Volume: theory against experiment

La6BO6N3 (Cmcm)
- calculated, r2SCAN meta-GGA: 15.74 Å³/atom
- lab: 15.84 Å³/atom (diffraction)

Pt7Cu (Fm-3m)
- calculated, r2SCAN meta-GGA: 14.87 Å³/atom
- calculated, r2SCAN+SOC: 14.88 Å³/atom
- calculated, BEEF-vdW: 15.5 Å³/atom
- calculated, DFT (PBEsol): 14.62 Å³/atom
- calculated, SG4: 14.56 Å³/atom
- calculated, WC: 14.71 Å³/atom
- calculated, HSE06 hybrid DFT: 14.75 Å³/atom
- calculated, DFT-LDA: 14.31 Å³/atom
- lab: 14.77 Å³/atom (diffraction)

Fe3O4 (Fd-3m)
- calculated, CHGNet 0.3.0 (machine-learned potential): 11.42 Å³/atom
- calculated, DFT (PBEsol): 9.302 Å³/atom
- lab: 10.57 Å³/atom (diffraction)
- lab: 10.57 Å³/atom (293 K, diffraction)

C4H2KN5O6 (P21/c)
- calculated, r2SCAN+rVV10: 11.16 Å³/atom
- lab: 11.54 Å³/atom (110 K, diffraction)

nickeline (NiAs) (P63/mmc)
- calculated, DFT (PBE): 14.55 Å³/atom
- calculated, revTPSS: 13.84 Å³/atom
- calculated, r2SCAN meta-GGA: 14.09 Å³/atom
- calculated, PW91: 14.76 Å³/atom
- calculated, vdW-DF2: 16.2 Å³/atom
- calculated, DFT (PBEsol): 13.89 Å³/atom
- calculated, MACE-MPA-0 (machine-learned potential): 14.62 Å³/atom
- calculated, DFT-LDA: 13.51 Å³/atom
- lab: 14.07 Å³/atom (diffraction)

HgCrF6 (R-3)
- calculated, r2SCAN+U: 13.52 Å³/atom
- calculated, PET-OMat-S (machine-learned potential): 15.45 Å³/atom
- calculated, MACE-MPA-0 (machine-learned potential): 15.34 Å³/atom
- calculated, DFT (PBE): 15.01 Å³/atom
- calculated, r2SCAN meta-GGA: 13.28 Å³/atom
- calculated, DFT (PBEsol): 13.54 Å³/atom
- calculated, HSE06 hybrid DFT: 14.9 Å³/atom
- calculated, r2SCAN+rVV10: 12.94 Å³/atom
- lab: 13.54 Å³/atom (diffraction)

Cs2B12H12 (Fm-3)
- calculated, r2SCAN meta-GGA: 13.77 Å³/atom
- lab: 13.80 Å³/atom (diffraction)

NdPt2B (P6222)
- calculated, r2SCAN meta-GGA: 17.16 Å³/atom
- calculated, DFT (PBE): 17.38 Å³/atom
- lab: 16.73 Å³/atom (diffraction)

cubic AlSb
- calculated, PBE+D3(BJ): 29.17 Å³/atom
- calculated, PBE0: 29.33 Å³/atom
- calculated, PET-MAD-S 1.6+D3(BJ) (machine-learned potential): 29.11 Å³/atom
- calculated, DFT (PBEsol): 29.22 Å³/atom
- calculated, r2SCAN+rVV10, at 300 K with vibrations: 29.36 Å³/atom
- calculated, DFT (PBE): 30.16 Å³/atom
- calculated, PET-OMAD-S (machine-learned potential): 29.15 Å³/atom
- calculated, DFT-LDA: 28.41 Å³/atom
- lab: 28.86 Å³/atom (diffraction)

CsGdS2 (R-3m)
- calculated, DFT (PBE): 30.14 Å³/atom
- calculated, r2SCAN meta-GGA: 29.85 Å³/atom
- calculated, PET-OMat-S (machine-learned potential): 30.15 Å³/atom
- calculated, HSE06 hybrid DFT: 29.87 Å³/atom
- calculated, MACE-MPA-0+D3(BJ) (machine-learned potential): 29.04 Å³/atom
- calculated, DFT (PBEsol): 28.58 Å³/atom
- calculated, r2SCAN+rVV10: 29.29 Å³/atom
- lab: 29.41 Å³/atom (293 K, diffraction)

C24H20BRb (I-42m)
- calculated, r2SCAN+rVV10: 10.52 Å³/atom
- lab: 10.89 Å³/atom (153 K, diffraction)

8H-ZnS
- calculated, DFT-LDA: 18.95 Å³/atom
- calculated, r2SCAN meta-GGA: 19.57 Å³/atom
- calculated, DFT (PBE): 20.19 Å³/atom
- calculated, DFT (PBEsol): 19.24 Å³/atom
- calculated, optPBE-vdW: 20.44 Å³/atom
- calculated, PBEsol+D3(BJ): 18.68 Å³/atom
- calculated, HSE06 hybrid DFT: 19.96 Å³/atom
- calculated, SevenNet-0 (machine-learned potential): 20.25 Å³/atom
- lab: 19.71 Å³/atom (8-layer polytype, diffraction)

C22H2F10O2S3 (P-1)
- calculated, rVV10: 12.45 Å³/atom
- calculated, SevenNet-l3i5+D3(BJ) (machine-learned potential): 12.73 Å³/atom
- lab: 12.86 Å³/atom (150 K, diffraction)

wurtzite ZnTe (P63mc)
- calculated, SOGGA: 27.6 Å³/atom
- calculated, RPBE: 30.59 Å³/atom
- calculated, bond-order (force field): 27.41 Å³/atom
- calculated, r2SCAN meta-GGA: 28.58 Å³/atom
- calculated, DFT (PBE): 29.53 Å³/atom
- calculated, DFT (PBEsol): 27.94 Å³/atom
- calculated, SevenNet-0 (machine-learned potential): 29.59 Å³/atom
- calculated, PET-MAD-S 1.6 (machine-learned potential): 28.52 Å³/atom
- lab: 27.59 Å³/atom (diffraction)

hcp Re (P63/mmc)
- calculated, DFT (PBEsol): 14.56 Å³/atom
- calculated, revPBE: 15.06 Å³/atom
- calculated, r2SCAN meta-GGA: 14.7 Å³/atom
- calculated, SG4: 14.56 Å³/atom
- calculated, HSE06 hybrid DFT: 14.53 Å³/atom
- calculated, DFT (PBE): 14.93 Å³/atom
- calculated, vdW-DF-C09: 14.62 Å³/atom
- calculated, PET-OMat-S (machine-learned potential): 15.04 Å³/atom
- lab: 14.71 Å³/atom (diffraction)

KSnAs (P63mc)
- calculated, r2SCAN meta-GGA: 31.67 Å³/atom
- calculated, MS2: 31.31 Å³/atom
- calculated, DFT-LDA: 29.4 Å³/atom
- calculated, HSEsol: 30.66 Å³/atom
- calculated, PET-OMat-S (machine-learned potential): 32.78 Å³/atom
- calculated, PET-MAD-S 1.6 (machine-learned potential): 31.44 Å³/atom
- calculated, DFT (PBEsol): 30.96 Å³/atom
- calculated, DFT (PBE): 32.68 Å³/atom
- lab: 31.13 Å³/atom (diffraction)